compound & symmetry & system & expt. & method & remark & volume [Å³/atom] \\
\hline
CTAS (Ca3Al3Si2TaO14) & - & - & - & BEEF-vdW & - & 12.4 \\
tetragonal BeZn3O4 & I-42m, tetragonal & - & - & r2SCAN+D3(BJ)-ATM & - & 10.2 \\
orthorhombic SnGe2O6 & Ima2, orthorhombic & - & - & HISS & - & 14.3 \\
Hg3Zn2Se5 & R3m & - & - & r²SCAN & - & 26.7 \\
VCr3SeS5 & P1 & - & - & HISS & not the ground state & 18.2 \\
orthorhombic LaLuIr4B4N2 & Cmmm, orthorhombic & - & - & HISS & - & 12.2 \\
NaRb2TlF6 & R-3 & - & - & vdW-DF3-opt1 & - & 16.8 \\
ZnTlAlSe3Te & P1 & - & - & PBEsol & - & 27.0 \\
La3LuO6 & P3m1 & +3.6% uniaxial strain along [0001] & - & r²SCAN & - & 15.8 \\
tetragonal RuRh2Ga3 & P4/mmm, tetragonal & - & - & HSE06 & - & 13.4 \\
tetragonal PbMgBiH & P4/nmm, tetragonal & - & - & r²SCAN & - & 23.4 \\
trigonal MgIn2SnO6 & P-3m1, trigonal & - & - & rVV10 & - & 13.4 \\
tetragonal HfV5W2 & I4/mmm, tetragonal & - & - & r²SCAN & - & 14.8 \\
hexagonal Zr2ZnAl3 & P6_3/mmc, hexagonal & - & - & LDA & - & 16.5 \\
rhombohedral Sn2Se3 & R-3m, rhombohedral & - & - & rVV10 & - & 27.2 \\
tetragonal Ta4GaGe & I422, tetragonal & - & - & PET-OMat-S (machine-learned potential) & - & 17.1 \\
tetragonal WZnAl2 & I-4m2, tetragonal & under 15 GPa pressure & - & r²SCAN & - & 13.4 \\
monoclinic Sr2ZnO2Br2 & C2/m, monoclinic & -1% isotropic strain within the (100) plane & - & PBEsol & - & 21.0 \\
Nb & - & +2% isotropic strain within the (001) plane & unstrained Nb (Im-3m): volume 18.07 Å³/atom (diffraction) & EAM (force field) & - & 18.5 \\
LiAuTe & F-43m & - & - & HSE06 & - & 22.2 \\
trigonal Ga2Al2N3As & P3m1, trigonal & under 5 GPa pressure & - & HSE06 & - & 12.8 \\
InSb3STe3Se2 & Cm & - & - & PET-OMAD-S+D3(BJ) (machine-learned potential) & - & 26.4 \\
tetragonal RuIr & P4/mmm, tetragonal & - & - & PET-OMAD-S (machine-learned potential) & - & 13.7 \\
cubic BaPbGe2O6 & Fm-3m, cubic & - & - & PBEsol & - & 11.6 \\
ZnAl2O4 spinel & Fd-3m, cubic & -1% isotropic strain within the (110) plane & unstrained ZnAl2O4 (Fd-3m): volume 9.44 Å³/atom (diffraction) & MS-PBEl & - & 9.5 \\
orthorhombic TaSi2CGe2 & Imm2, orthorhombic & - & - & BEEF-vdW & - & 18.1 \\
Rh3Si & P4/mmm & - & - & PBEsol & - & 13.1 \\
monoclinic As2SSe2 & C2/m, monoclinic & - & - & r2SCAN+D3(BJ) & - & 23.6 \\
Ni4GeSi & P4mm & - & - & HSE06 & - & 11.6 \\
tetragonal La3Y3Au4Zn2 & I4/mmm, tetragonal & - & - & MACE-MPA-0 (machine-learned potential) & - & 25.2 \\
A15 Ta3Sn & - & -3.6% isotropic strain within the (001) plane & unstrained Ta3Sn (Pm-3n): volume 18.36 Å³/atom (diffraction) & HSE12s & - & 17.7 \\
trigonal Pt7Ni2 & P-31m, trigonal & +1.6% isotropic strain within the (11-20) plane & - & HSE12s & doubtful & 14.9 \\